Crystal	Symmetry	System	Functional	Remark	Result	experiment
LaYB8C4	I4/mmm	-	PET-OMat-S (machine-learned potential)	-	elastic stiffness constant C<sub>44</sub> 61.77 GPa	-
Cu	-	-	GGA-PBEsol	-	elastic stiffness constant C<sub>44</sub> 91.68 GPa; polycrystalline Poisson's ratio ν (Hill average) 0.342; longitudinal sound velocity v<sub>l</sub> (polycrystalline) 5.139 km s⁻¹; transverse sound velocity v<sub>t</sub> of the polycrystalline aggregate 2.518 km s⁻¹; Debye temperature from elastic constants 373.7 K	C44 75.7 GPa (single crystal, 298 K), Poisson's ratio 0.343 (rolled), longitudinal speed of sound 5010 m/s (298 K, rolled), transverse speed of sound 2.27 km/s (approximate), Debye temperature 343 K (low-temperature value)
MgZr2N3Cl	P4/mmm	-	GGA-PBEsol	-	elastic stiffness constant C<sub>44</sub> 28.28 GPa; polycrystalline Poisson's ratio ν (Hill average) 0.303	-
fluorite-type CoSi<sub>2</sub>	-	-	GGA-PBEsol	-	elastic stiffness constant C<sub>44</sub> 93.17 GPa	C44 84 GPa (single crystal, 298 K, ultrasonic)
In<sub>2</sub>GaAlS<sub>6</sub>	P-6m2	-	SevenNet-0 (machine-learned potential)	-	elastic stiffness constant C<sub>44</sub> 30.45 GPa	-
Na<sub>2</sub>NiO<sub>2</sub>	I4/mmm	-	GGA-PBEsol	not the ground state	elastic stiffness constant C<sub>44</sub> 21.04 GPa; maximum spin magnetic moment on a single atom 1.234 μ_B; polycrystalline Poisson's ratio ν (Hill average) 0.260; longitudinal sound velocity v<sub>l</sub> (polycrystalline) 4.966 km s⁻¹; transverse sound velocity v<sub>t</sub> of the polycrystalline aggregate 2.829 km s⁻¹; Debye temperature from elastic constants 389.3 K	-
B1 NbC	-	-	GGA-PBEsol	-	elastic stiffness constant C<sub>44</sub> 179.6 GPa; polycrystalline Poisson's ratio ν (Hill average) 0.221; longitudinal sound velocity v<sub>l</sub> (polycrystalline) 8.821 km s⁻¹; transverse sound velocity v<sub>t</sub> of the polycrystalline aggregate 5.280 km s⁻¹; Debye temperature from elastic constants 782.1 K	C44 150 GPa (rock salt, single crystal), Poisson's ratio 0.22 (298 K), Debye temperature 761 K (NaCl type, calorimetric)
La<sub>2</sub>FeBiO<sub>6</sub>	R-3	-	GGA-PBE	not the ground state	elastic stiffness constant C<sub>44</sub> 25.70 GPa; maximum spin magnetic moment on a single atom 3.772 μ_B; polycrystalline Poisson's ratio ν (Hill average) 0.331; longitudinal sound velocity v<sub>l</sub> (polycrystalline) 4.671 km s⁻¹; transverse sound velocity v<sub>t</sub> of the polycrystalline aggregate 2.346 km s⁻¹; Debye temperature from elastic constants 318.1 K	-
cubic CsPbCl3	Pm-3m	at 2 GPa	GGA-PBE	-	elastic stiffness constant C<sub>44</sub> 4.91 GPa; polycrystalline Poisson's ratio ν (Hill average) 0.342; longitudinal sound velocity v<sub>l</sub> (polycrystalline) 3.260 km s⁻¹; transverse sound velocity v<sub>t</sub> of the polycrystalline aggregate 1.599 km s⁻¹; Debye temperature from elastic constants 163.8 K	CsPbCl3 (Pm-3m) at ambient pressure: C44 5.04 GPa (by ultrasound); CsPbCl3 (cubic perovskite, Pm-3m) at ambient pressure: Poisson's ratio 0.373 (single crystal, 323 K, isotropic Hill average from single-crystal elastic constants, ultrasonic pulse), longitudinal speed of sound 2.594 km/s (323 K, isotropic Hill average from single-crystal constants, pulse ultrasonic elastic constants), transverse speed of sound 1.166 km/s (single crystal, 323 K, isotropic Hill average from single-crystal elastic constants, ultrasonic pulse), Debye temperature 119 K (323 K, from elastic constants, from Hill average velocities, pulse ultrasonic elastic constants)
ordered In<sub>0.25</sub>Ga<sub>0.75</sub>Sb	R3m	-	PET-OMat-S (machine-learned potential)	-	elastic stiffness constant C<sub>44</sub> 21.24 GPa	-
Y<sub>2</sub>Sc<sub>5</sub>GaN<sub>8</sub>	P4/mmm	-	GGA-PBEsol	-	elastic stiffness constant C<sub>44</sub> 139.9 GPa; polycrystalline Poisson's ratio ν (Hill average) 0.217; longitudinal sound velocity v<sub>l</sub> (polycrystalline) 8.594 km s⁻¹; transverse sound velocity v<sub>t</sub> of the polycrystalline aggregate 5.164 km s⁻¹; Debye temperature from elastic constants 746.1 K	-
Mg2TiSnO6	R3	-	rigid-ion Morse (force field)	-	elastic stiffness constant C<sub>44</sub> 54.84 GPa; polycrystalline Poisson's ratio ν (Hill average) 0.296; longitudinal sound velocity v<sub>l</sub> (polycrystalline) 7.358 km s⁻¹; transverse sound velocity v<sub>t</sub> of the polycrystalline aggregate 3.963 km s⁻¹; Debye temperature from elastic constants 592.2 K	-